With DFT-r2SCAN, we obtain for SiGeC$_{2}$ [P$\bar{4}$m2] a theoretical minimum direct band gap of 1.780 eV.
Calculations on the Ga$_{2}$CS (11$\bar{2}$0) surface [R3m] (film 10.5 angstroms in thickness) with DFT-r2SCAN yield a theoretical minimum direct band gap of 1.336 eV.
With PBE+D3(BJ), we obtain for a free-standing 2D crystal of Sb2SSeTe [R3m, #160] (2L) a theoretical minimum direct band gap of 0.484 eV.
With HSE03, we obtain for a sheet of GeBi$_{2}$Se$_{4}$ [R3m] (1 layer thick) a theoretical minimum direct band gap of 0.700 eV.
Calculations on the 4H-Ge (0001) surface (13.1 Å film with H-terminated surfaces) with DFT-PBE yield a theoretical minimum direct band gap of 0.244 eV.
Calculations on ZnPS$_{3}$ [C2/m] with HSE06@PBE yield a theoretical minimum direct band gap of 3.515 eV.
Calculations on a (111) film of CaF$_{2}$ (~9 Å thick) with DFT (LDA) yield a theoretical minimum direct band gap of 6.998 eV.
Calculations on a sheet of delta-GaSe (3L) with r²SCAN+rVV10 yield a theoretical minimum direct band gap of 1.834 eV. When GaSe (P63mc) is measured, the band gap is 2.3 eV (film, 3 layers, 77 K, scanning tunnelling spectroscopy).
With DFT-PBEsol, we obtain for the Pb$_{2}$STe (11$\bar{2}$0) surface [P3m1] (film 8.6 angstroms in thickness) a theoretical minimum direct band gap of 0.942 eV.
With revPBE, we obtain for the Pb$_{2}$SSe (11$\bar{2}$0) surface [R$\bar{3}$m] (film 4.2 angstroms in thickness) a theoretical minimum direct band gap of 1.834 eV. Experimentally, bulk PbS0.5Se0.5 (alloy, Fm-3m) has a band gap of 0.33 eV (300 K).
Calculations on SiO$_{2}$ [C222$_{1}$] with rev-vdW-DF2 yield a theoretical minimum direct band gap of 5.408 eV. When SiO2 (P42/mnm) is measured, the optical gap is 8.75 eV (single crystal, 290 K, optical absorption threshold).
Calculations on the Na3As-type Li$_{3}$P (11$\bar{2}$0) surface (film 6.3 angstroms in thickness) with HSE06@PBE yield a theoretical minimum direct band gap of 1.640 eV.
With DFT-PBE, we obtain for the wurtzite CdTe (10$\bar{1}$0) surface (film 16.2 angstroms in thickness) a theoretical minimum direct band gap of 1.052 eV. Experiment gives CdTe (P63mc) a band gap of 1.47 eV (film, UV-Vis absorption).
With HSE06@PBE, we obtain for Bi$_{2}$O$_{2}$Se [I4/mmm] a theoretical minimum direct band gap of 2.224 eV.
Calculations on the SrFCl (11$\bar{2}$0) surface [P6$_{3}$/mmc] (film 8.2 angstroms in thickness) with HSE06@PBE yield a theoretical minimum direct band gap of 6.814 eV.
Calculations on wurtzite AlAs with HSE03 yield a theoretical minimum direct band gap of 2.252 eV. Measurements on AlAs (phase not stated) find a smallest direct gap of 3.13 eV (4 K).